Calculated properties

With LC-ωPBE, we obtain for Ta2InLuO8 (Cm) a calculated smallest direct gap of 11.74 eV. With HISS, we obtain for Be4Zn2S3Se3 (P3m1) a calculated smallest direct gap of 4.150 eV and a hole mass (harmonic mean over directions) of 0.460 m_e. With DFT-r2SCAN, we obtain for AuSrO2 (C2/m) a calculated smallest direct gap of 2.035 eV. With DD-RSH-CAM+SOC, we obtain for BiY2SbS6 (Pm) a calculated smallest direct gap of 1.536 eV. With DFT-PBEsol, we obtain for ordered Cd0.875Zn0.125S (P3m1) (on the lattice of Cd7ZnSe8) a calculated smallest direct gap of 0.803 eV. Calculations on MgRb2CsBr5 (Immm) (+0.75% biaxial strain in the (100) plane) with DFT-HSE06 yield a calculated smallest direct gap of 4.982 eV. Calculations on Cd3S2Se (Immm) (at 1 GPa) with DFT-HSE06 yield a calculated smallest direct gap of 0.705 eV. Calculations on Cu2MgGeTe4 (I-42m) with DFT-r2SCAN yield a calculated smallest direct gap of 0.391 eV. With SCAN, we obtain for GaAl2As2Sb (Cm) a calculated smallest direct gap of 1.194 eV. Calculations on Al2ZnSe4 (I-42m) (-1% biaxial strain in the (110) plane) with DFT-HSE06 yield a calculated smallest direct gap of 3.024 eV, an energy relative to the unstrained cell of 1.580 meV/atom and a mean in-plane stress, positive in tension of -1.067 GPa. In the lab, Al2ZnSe4 (I-4) shows a band gap of 3.52 eV (at 13 K, by optical spectroscopy, on a single crystal). Calculations on AlN (F-43m) with PBE0 yield a calculated smallest direct gap of 6.524 eV. In the lab, AlN (F-43m) shows a smallest direct gap of 5.93 eV (film, spectroscopic ellipsometry). Calculations on Zn2Be2TeSe3 (Pm) (+2% biaxial strain in the (100) plane, other dimensions held) with HSE12 yield a calculated smallest direct gap of 2.555 eV, an energy relative to the unstrained cell of 8.211 meV/atom and a mean in-plane stress, positive in tension of 2.966 GPa.